Computed values

MS2 run on TaTi₂PtSi₄ (Pmmm, no. 47) finished: V/N = 14.6 Å³/atom
MACE-MPA-0 (machine-learned potential) run on GePb₂C₃ (P3m1, no. 156) (remark: doubtful: it includes the strain energy of another functional's geometry) finished: E_f = 0.95 eV/atom
GGA-PBE run on Sm₃Ni₈B₆ (Fmmm, no. 69) finished: E_f = -0.39 eV/atom
GGA-PBEsol run on Y₂TaNbO₈ (C2, no. 5), +1.5% uniaxial strain parallel to [001] finished: maximum distance from O to its first-shell neighbors = 1.938 Å, mean ε_trans = -0.437 %
GGA-PBEsol run on anatase-type ZrO2 (I41/amd) finished: relative total energy (P42/nmc phase taken as zero) = 25.90 meV per atom
GGA-PBEsol run on BiO₂ (P4₂/mnm, no. 136), relaxed from the rutile structure finished: E_f = -0.97 eV/atom
GGA-PBE run on HfZrTi₂O₈ (Pm, no. 6), +0.8% (001) biaxial strain finished: unit-cell parameter a = 6.315 Å, unit cell dimension b = 3.956 Å, unit-cell parameter c = 9.225 Å, ρ = 3.555 g/cm³, mean nearest-neighbor separation = 1.901 Å, minimum distance from Hf to its nearest neighbors = 1.963 Å
SCAN run on ZrNb2N3 (P-3m1) finished: calculated energy band gap = 0.00 eV
PBE+D3 run on CdAs₂ (I4₁22, no. 98), +2% (001) biaxial strain finished: calculated direct gap Eg,dir = 0.792 eV
GGA-PBE run on Al2CTe (R3m) finished: E_f = 0.03 eV/atom
GGA-PBE run on Na3TaSe4 (I-43m) (remark: without LO-TO splitting) finished: maximum zone-center phonon frequency (no LO-TO splitting) = 257 1/cm
PET-OMAD-S (machine-learned potential) run on SnSi₃C₂Ge₂ (Pmm2, no. 25), -1.5% uniaxial strain parallel to [010] (remark: doubtful: it relaxed to a cell whose proportions differ from the given one's by over 8%) finished: V/N = 16.3 Å³/atom
MACE-MPA-0 (machine-learned potential) run on cubic SrRuO₃, under 5 GPa finished: V/N = 12.3 Å³/atom [experiment: SrRuO3 (Pnma) at ambient pressure: volume 12.08 Å³/atom (diffraction)]
GGA-PBE run on CuSbOS (R3m, no. 160) finished: elastic tensor component C33 = 75.07 GPa, elastic tensor component C44 = 18.16 GPa, isotropic Poisson ratio (VRH) = 0.368, longitudinal sound speed in the polycrystalline material = 4.230 km/s, transverse elastic wave velocity in the polycrystal = 1.933 km/s, Debye characteristic temperature from elastic data = 248.8 K
GGA-PBE run on Li₂PbHfSe₄ (Pmm2, no. 25) (remark: doubtful) finished: CBM effective mass = 0.50 m_e
GGA-PBEsol run on LaIn₃ (Pm-3m, no. 221) finished: G_VRH = 33.59 GPa, Hill Young's modulus EH = 84.93 GPa, elastic tensor component C11 = 99.77 GPa, elastic tensor component C12 = 40.10 GPa, elastic tensor component C44 = 36.36 GPa, isotropic Poisson ratio (VRH) = 0.264
MACE-MPA-0 (machine-learned potential) run on Hf4VCr2N7 (C2/m) finished: E_f = -1.31 eV/atom
BLYP run on ZnV₂O₆ (C2/m, no. 12) (remark: doubtful) finished: CBM effective mass = 2.80 m_e
GGA-PBEsol run on Ba₂TiRuO₆ (Fm-3m, no. 225) finished: magnetic moment = 0.18 μB/atom
DFT-LDA run on TiVO₄ (I-4m2, no. 119), +0.75% (001) biaxial strain finished: magnetic moment = 0.14 μB/atom
GGA-PBEsol run on Li4PCl (R-3m), -4.5% biaxial strain in the (0001) plane finished: V/N = 16.5 Å³/atom
r²SCAN run on Zr₂Mo₂C₃Si (P6₃mc, no. 186), -0.75% uniaxial strain parallel to [1-100] finished: V/N = 12.8 Å³/atom
DFT-LDA run on Ge₂BiSbTe₅ (R3m, no. 160), -1% (0001) biaxial strain finished: strain energy Es = 1.582 meV per atom, mean biaxial stress (tension positive) = -0.811 GPa
GGA-PBEsol run on Sr₂RuNbO₆ (P4/mmm, no. 123), under 4.5 GPa finished: unit-cell parameter a = 5.550 Å, unit-cell parameter c = 3.943 Å, ρ = 6.359 g/cm³, mean nearest-neighbor separation = 2.117 Å, minimum distance from Sr to its nearest neighbors = 2.775 Å, maximum distance from Sr to its first-shell neighbors = 2.782 Å
HSE06@PBE run on SnGe₃Se₂Te₂ (Pm, no. 6) finished: calculated energy band gap = 0.56 eV
GGA-PBEsol run on ordered Mo₀.₈₇₅W₀.₁₂₅ (Im-3m, no. 229), -3% uniaxial strain parallel to [001] finished: ρ = 11.70 g/cm³, mean nearest-neighbor separation = 2.702 Å, minimum distance from Mo to its nearest neighbors = 2.702 Å, maximum distance from Mo to its first-shell neighbors = 2.702 Å, mean ε_trans = 0.817 %
SevenNet-0 (machine-learned potential) run on AlW₃ (Fm-3m, no. 225) finished: V/N = 15.7 Å³/atom
GGA-PBE run on ZrFe₆Si₆ (Cmmm, no. 65), +0.75% uniaxial strain parallel to [1-100] (remark: doubtful) finished: magnetic moment = 0.00 μB/atom
GGA-PBE run on Pb₄SSe₂Te (C2/m, no. 12), +2% uniaxial strain parallel to [010] finished: V/N = 30.9 Å³/atom
GGA-PBEsol run on LaNd₃Zr₄O₁₄ (R-3m, no. 166), -1.5% (11-20) biaxial strain (remark: doubtful: the reference from which the result counts may be unsound) finished: strain energy Es = -6.825 meV per atom
GGA-PBE run on LiMnAsO₄ (I-4, no. 82) finished: magnetic moment = 0.71 μB/atom
GGA-PBE run on TaNbV2O10 (Pm) finished: V/N = 13.4 Å³/atom